HSEsol gives Ti$_{2}$Sn (P$\bar{6}$2m) a V/N of 17.9 Å³ per atom. As measured, Ti2Sn (P63/mmc) has a volume of 17.81 Å³/atom (diffraction).